Computed values

| compound | space group | case | theory | remark | result | measured |
|---|---|---|---|---|---|---|
| ReCo2Si7 | No. 63 | - | GGA-PBE | - | lattice constant a 3.248 Å; lattice constant b 8.371 Å; lattice constant c 19.89 Å | - |
| cubic ZrC | - | - | GGA-PBE | - | density of states at the Fermi level 0.152 states/eV per atom; mean Fermi velocity 5.443 10⁵ m/s | - |
| SnZnS2 | P4/mmm | - | PET-OMAD-S (machine-learned potential) | - | volume 19.7 Å³/atom | - |
| VSTe | No. 164 | in the unit cell of MoSTe | PBE+D3(BJ) | - | mean distance to the nearest neighbour 2.454 Å; mean distance from the V site to its 6 nearest neighbours 2.515 Å | - |
| PdPt3SiGe3 | No. 6 | - | SevenNet-0 (machine-learned potential) | - | volume 16.4 Å³/atom | - |
| GeZrO3 | Pm-3m | - | LAK | - | computed band gap 1.70 eV | - |
| Pb8S2Se3Te3 | No. 6 | - | GGA-PBE | - | density 6.314 g/cm³; mean distance to the nearest neighbour 2.943 Å; lattice constant a 10.32 Å; lattice constant b 4.653 Å; lattice constant c 12.83 Å; β of the conventional cell 90.22 ° | - |
| Ba2TiSnO6 | No. 38 | - | HSEsol | - | computed band gap 3.71 eV | - |
| TaAs | No. 189 | - | PW91 | - | density of states within about 0.2 eV of the Fermi level 0.382 states/eV per atom | - |
| wurtzite InAs | - | - | GGA-PBE | - | elastic constant C44 20.37 GPa; Poisson's ratio (Hill average) 0.285; Vickers hardness (empirical estimate) 3.680 GPa; longitudinal speed of sound in a polycrystal 3.901 km/s; transverse speed of sound in a polycrystal 2.141 km/s; elastic Debye temperature 229.6 K | InAs (F-43m): Poisson's ratio = 0.3, Knoop hardness = 381 kgf/mm² (300 K), longitudinal speed of sound = 4.2 km/s, transverse speed of sound = 2.35 km/s; InAs (zinc blende, F-43m): Debye temperature = 247 K |
| InGaTe3 | - | 2D slab | r²SCAN | doubtful | ionization energy 5.63 eV | - |
| NbMoSe4 | Cm | +0.75% uniaxial strain along [100] | GFN1-xTB (tight binding) | - | computed band gap 0.00 eV | - |
| Zn4SSe2Te | No. 156 | - | Stillinger-Weber (force field) | - | lowest optical phonon at the zone centre (negative if imaginary) 51.88 cm⁻¹ | - |
| Hf3TiO8 | No. 215 | - | r²SCAN | doubtful: two programs disagree under PBEsol | static dielectric constant 29.4 | - |
| beta-Si3N4 | - | at p = 2.5 GPa | GGA-PBEsol | - | lattice constant a 7.601 Å; lattice constant c 2.902 Å; density 3.208 g/cm³; mean distance to the nearest neighbour 1.731 Å; shortest distance from N to its first shell of neighbours 1.728 Å; longest distance from N to its first shell of neighbours 1.736 Å | Si3N4 (β, P63/m) at ambient pressure: a = 7.595, c = 2.902 Å (X-ray diffraction), density = 3.19 g/cm³ (x-ray diffraction) |
| Co2RuO4 | No. 74 | under uniaxial strain of -2% in the [010] direction | GGA-PBE | - | density of states within about 0.4 eV of the Fermi level 0.558 states/eV per atom; spin polarisation near the Fermi level -13.96 %; largest spin moment on one atom 2.148 μB; energy relative to the unstrained cell 2.626 meV/atom; uniaxial stress, positive in tension -4.089 GPa | - |
| Ga4SbAs3 | No. 215 | in the unit cell of In4SbAs3 | PBE+D3 | - | computed band gap 0.00 eV | GaAs0.75Sb0.25 (alloy, F-43m): band gap = 1.08 eV (film, 300 K, photoemission) |
| SnSi7C8 | No. 8 | biaxially strained by +1% in the (001) plane, cell otherwise fixed | GGA-PBEsol | - | hole mass (harmonic mean over directions) 0.648 m_e; energy relative to the unstrained cell 3.549 meV/atom; mean in-plane stress, positive in tension 5.190 GPa | - |
| HfMoS4 | No. 12 | - | rev-vdW-DF2 | - | volume 19.4 Å³/atom | - |
| LaNbO4 | No. 115 | at p = 12 GPa | PET-OMat-S (machine-learned potential) | - | volume 12.0 Å³/atom | LaNbO4 (C2/c) at ambient pressure: volume = 13.85 Å³/atom (diffraction) |
| SiPbN2F2 | Cmmm | - | PBE+D3(BJ) | - | formation energy -0.81 eV/atom | - |
| ZnSe | - | biaxially strained by +3.6% in the (001) plane, cell otherwise fixed | rev-vdW-DF2 | - | hole mass (harmonic mean over directions) 0.182 m_e | unstrained ZnSe (zincblende, F-43m): hole mass = 0.6 m_e (300 K) |
| LaBi2FeO6 | R3 | - | GGA-PBE | doubtful | mean electron effective mass 3.82 m_e | - |
| Zr2Nb2MoC5 | No. 166 | -1.5% biaxial strain parallel to (11-20) | GGA-PBE | - | volume 11.5 Å³/atom | - |
| 2H-SiC | - | wurtzite starting geometry | GFN1-xTB (tight binding) | - | volume 11.3 Å³/atom | volume = 10.34 Å³/atom (diffraction) |
| SnGePb14 | No. 111 | - | PET-OMat-S (machine-learned potential) | - | formation energy 0.27 eV/atom | - |
| AgIn | No. 166 | - | MACE-MPA-0 (machine-learned potential) | - | formation energy 0.01 eV/atom | - |
| GeTiO4 | No. 65 | - | GGA-PBE | - | bulk modulus 211 GPa | - |
| InAlO3 | No. 161 | - | GGA-PBEsol | - | volume 10.3 Å³/atom | - |
| tetragonal CaTiO3 perovskite | - | - | GGA-PBE | - | computed band gap 2.28 eV | CaTiO3 (Pnma): band gap = 3.62 eV |
| GaAl3Sb4 | No. 160 | -1.5% biaxial strain parallel to (0001) | GGA-PBE | - | strain normal to the (0001) plane 0.759 % | - |
| YbPd2Pb2 | No. 139 | - | r²SCAN | - | volume 24.8 Å³/atom | - |